Calculated properties

Calculations on PbSiGe₂ (space group No. 115) with DFT (r2SCAN) yield a bulk modulus B of 58 GPa. With DFT-PBEsol, we obtain for zirconium carbide (ZrC) (space group No. 194) (initialized in the NiAs-type phase) a density of states N(E) averaged over approximately EF ± 0.2 eV of 0.297 states/eV per atom, a mean carrier speed at the Fermi energy of 4.366 10⁵ m/s and a ΔE relative to the B1 phase of 578.1 meV atom⁻¹. Calculations on nickel germanide (NiGe) (space group No. 59) with DFT-PBE yield a density of states N(E) averaged over approximately EF ± 0.2 eV of 0.338 states/eV per atom and a mean carrier speed at the Fermi energy of 5.607 10⁵ m/s. Calculations on HfCrCSi (space group No. 160) with DFT (r2SCAN) yield a density of states N(E) averaged over approximately EF ± 0.2 eV of 0.540 states/eV per atom and a mean carrier speed at the Fermi energy of 2.498 10⁵ m/s. Calculations on SiSn (space group No. 119) (P = 2 GPa) with LAK yield a density of states N(E) averaged over approximately EF ± 0.2 eV of 0.362 states/eV per atom and a mean carrier speed at the Fermi energy of 12.98 10⁵ m/s. Calculations on intermetallic V₉Au₂Al (space group No. 47) with DFT-PBE yield a V/N of 14 Å³/atom. With PET-MAD-S 1.6 (machine-learned potential), we obtain for TaCu (space group R-3m) (+2.25% biaxial strain in the (0001) plane) a V/N of 16 Å³/atom. With DFT (LDA), we obtain for a sheet of zirconium tantalum selenide (ZrTaSe₄) (biaxially strained in plane by +3.2%) a WF of 5.2 eV. With Stillinger-Weber (force field), we obtain for HgZn₅STe₅ (space group No. 156) (remark: without LO-TO splitting) a highest optical phonon frequency at Γ of 392 1/cm. With Stillinger-Weber (force field), we obtain for zinc cadmium sulfide (ZnCd₃S₄) (space group No. 215) a longitudinal wave velocity of the polycrystalline aggregate of 4.978 km/s, an isotropic aggregate VS of 2.870 km/s and an elastic Debye temperature θD of 331.0 K. Calculations on MgScGaO4 (space group R3m) (+1.5% uniaxial strain along [0001]) with DFT (LDA) yield an electron band mass of 0.41 m₀. With DFT-PBEsol, we obtain for SbNbO₄ (space group No. 65) (P = 8 GPa) a V/N of 13 Å³/atom. As measured, SbNbO4 (Pna21) at ambient pressure has a volume of 13.47 Å³/atom (diffraction). Calculations on tin zinc oxide (SnZnO₂) (space group No. 129) with DFT (LDA) yield a V/N of 16 Å³/atom. Calculations on sodium copper oxide (NaCuO) (space group No. 139) (-1.5% [100] uniaxial strain) with CHGNet 0.3.0+D3(BJ) (machine-learned potential) yield a V/N of 15 Å³/atom. In the lab, unstrained NaCuO (I4/mmm) shows a volume of 15.27 Å³/atom (diffraction). Calculations on lithium copper antimonide (Li₂CuSb) (space group No. 216) ((001) in-plane biaxial strain of -1%) with WC yield a calculated Eg^dir of 1.021 eV. Calculations on a sheet of HgGeSe2 with DFT-PBEsol (remark: doubtful) yield a VBM depth below vacuum of 5.4 eV. Calculations on lithium iron cobalt sulfide (Li₄Fe₃CoS₈) (space group No. 166) with DFT-PBEsol yield a calculated density of 3.799 g/cc, an average nearest-neighbour interatomic distance of 2.338 Å, a unit-cell parameter a of 6.737 Å, a c lattice constant of 17.04 Å and an average distance from the S site to its 6 nearest neighbors of 2.417 Å. With DFT (LDA), we obtain for intermetallic Ag₂CoAl (space group No. 156) (P = 2.5 GPa) a magnetic moment of 0.2 μB per atom. Calculations on HfTiS4 (space group I-4m2) with LAK yield a hole effective mass mh* harmonically averaged over directions of 0.976 m₀. With DFT (LDA), we obtain for Al₃As₂Sb (space group No. 119) (remark: doubtful) an electron band mass of 0.33 m₀. Calculations on B3P2Sb (space group Cmc21) with SevenNet-l3i5 (machine-learned potential) yield a V/N of 14 Å³/atom. With PET-OMAD-S (machine-learned potential), we obtain for YN (space group P-6m2) a ΔE relative to the B1 phase of 474.2 meV atom⁻¹. With DFT (LDA), we obtain for tin gallium oxide (SnGa₂O₄) (space group No. 40) (remark: doubtful: it includes the strain energy of another functional's geometry) a ΔEf of -1.8 eV per atom. Calculations on In2O (space group Pn-3m) with DFT (r2SCAN) yield a V/N of 21 Å³/atom.